Simulation summary

Crystal & Symmetry & Case & Method & Remark & Result & experimental value \\
\hline
CdSn3O4 & Pmm2 & under 6 GPa & PBE+D3(BJ) & - & volume 15.3 Å³ per atom & - \\
tantalum monoarsenide & Fm-3m & - & PW91 & - & density of states within about 0.2 eV of the Fermi level 0.768 states/eV per atom; mean Fermi velocity 6.245 10⁵ m/s & - \\
rhombohedral cesium tribromogermanate & - & +1.5% shear, axes [0001] and [11-20] & HSE06@PBE & - & computed band gap 0.96 eV & - \\
SiGe & C2/m & -1.5% biaxial strain in the (100) plane & DFT-PBE & - & mean electron effective mass 0.28 electron masses & - \\
Pd3TeSe5 & P3m1 & - & DFT (LDA) & - & volume 20.0 Å³ per atom & - \\
Pb6SSe2Te3 & P3m1 & - & GLLB-SC & - & hole mass (harmonic mean over directions) 0.619 m_e & - \\
CuCo & R-3m & in the RhCo lattice & vdW-DF-cx & - & density of states within about 0.2 eV of the Fermi level 1.116 states/eV per atom; mean Fermi velocity 3.114 10⁵ m/s; spin polarisation near the Fermi level -69.59 %; largest spin moment on one atom 1.639 μB & - \\
SnGe3O8 & C2 & - & PBE0@PBE & - & computed band gap 5.35 eV & - \\
InGaAl2O6 & R3 & - & PBE0@PBE & - & computed band gap 5.20 eV & - \\
RbO4Cl & F-43m & - & rev-vdW-DF2 & - & volume 18.6 Å³ per atom & volume = 18.65 Å³/atom (diffraction) \\
MgZn3O4 & P3m1 & -2.4% biaxial strain in the (0001) plane & DFT-PBE & - & computed smallest direct gap 1.117 eV & MgZn3O4 (alloy, P63mc): band gap = 3.83 eV (film, optical absorption) \\
Fe2Co3Pt3 & P-4m2 & biaxially strained by -1.6% in the (001) plane & AM05 & - & net magnetic moment 1.48 μB per atom & - \\
GaAl3P3As & Pmm2 & on the lattice of InAl3P3As & DFT-HSE06 & - & computed smallest direct gap 2.331 eV & - \\
Mg2GeTiO6 & P4/mmm & - & MACE-MPA-0 (machine-learned potential) & without LO-TO splitting & highest zone-center phonon frequency 828 cm⁻¹ & - \\
CoFe & Cmmm & -1% strain applied along the [001] axis & DFT-PBEsol & - & lowest optical phonon at the zone centre (negative if imaginary) 161.3 cm⁻¹ & - \\
rock-salt titanium(III) nitride & Fm-3m & - & PBEsol+SOC & - & density of states within about 0.2 eV of the Fermi level 0.416 states/eV per atom; mean Fermi velocity 7.133 10⁵ m/s & - \\